Calculated properties

## NbNaS2 (P63/mmc), uniaxially strained by -1.5% along [0001]
DFT (r2SCAN) results
calculated VBM–CBM gap: 0.80 eV

## hexagonal diamond Si (P63/mmc), +0.8% uniaxial strain along [11-20]
GW (G0W0@PBE) results
calculated VBM–CBM gap: 0.83 eV
observed: unstrained Si (4H, P63/mmc): optical gap 1.2 eV (single crystal)

## ordered AlP0.5As0.5 (P-4m2)
HSE06@PBE results
calculated VBM–CBM gap: 1.91 eV

## Cd2SrSi2 (I4/mmm)
DFT (r2SCAN) results
calculated VBM–CBM gap: 0.00 eV

## rock salt LiCl
GW (G0W0@PBE) results
calculated VBM–CBM gap: 9.18 eV
observed: band gap 9.4 eV

## half-Heusler NiYSb
PBE0 results
calculated VBM–CBM gap: 1.21 eV

## YRh2 (Fd-3m)
DFT (r2SCAN) results
calculated VBM–CBM gap: 0.00 eV

## MgGeN2 (P3m1)
mBJ results
calculated VBM–CBM gap: 1.26 eV
observed: MgGeN2 (Pna21): band gap 4.28 eV (film, optical transmittance)

## T2-Al2MgC2, +1.6% (11-20) biaxial strain
GW (G0W0@PBE) results
calculated VBM–CBM gap: 2.29 eV

## CuPt-ordered In0.5Al0.5P
GW (G0W0@PBE) results
calculated VBM–CBM gap: 1.99 eV
observed: In0.5Al0.5P (zincblende random alloy, F-43m): smallest direct gap 2.6 eV (film, low-temperature optical absorption)

## zinc blende AlP, uniaxially strained by +1% along [111]
HSE06@PBE results
calculated VBM–CBM gap: 2.28 eV
observed: unstrained AlP (zincblende, F-43m): band gap 2.49 eV (0 K, indirect)

## Ca2AsI (R-3m)
HSE06@PBE results
calculated VBM–CBM gap: 2.24 eV

## sphalerite-type CdSe, -0.5% (001) biaxial strain
HSEsol results
calculated VBM–CBM gap: 1.44 eV
observed: unstrained CdSe (sphalerite, F-43m): band gap 1.7 eV (300 K, direct)

## ordered Si0.5Sn0.5 (Imm2)
r2SCAN+rVV10 results
remark: doubtful: the gap is so narrow that the bands may be crossed or inverted
calculated VBM–CBM gap: 0.09 eV

## MgSr3O4 (Pm-3m)
GW (G0W0@PBEsol) results
calculated VBM–CBM gap: 3.63 eV

## YKTe2 (R-3m), with the lattice vectors of KLaTe2
DFT (LDA) results
calculated VBM–CBM gap: 1.39 eV

## ordered W0.75Mo0.25 (P42/mmc)
DFT-PBEsol results
calculated VBM–CBM gap: 0.00 eV

## AuScSi (F-43m)
GW (G0W0@PBE) results
calculated VBM–CBM gap: 0.50 eV

## ZnSiN2 (R3m), +3% (11-20) biaxial strain
GLLB-SC results
calculated VBM–CBM gap: 1.45 eV

## AlIn2N3 (P-3m1), uniaxially strained by +1.2% along [0001]
DFT-PBEsol results
calculated VBM–CBM gap: 1.03 eV

## MoNb2 (P-3m1)
DFT (r2SCAN) results
calculated VBM–CBM gap: 0.00 eV

## half-Heusler AlLiSi, under 2.5 GPa pressure
hybrid DFT (HSE06) results
calculated VBM–CBM gap: 0.65 eV

## matlockite-type PbFBr, with the lattice vectors of BaFBr
rSCAN results
calculated VBM–CBM gap: 2.77 eV

## hexagonal LaCl3 (P63/m)
DFT (LDA) results
calculated VBM–CBM gap: 4.34 eV
observed: band gap 7.0 eV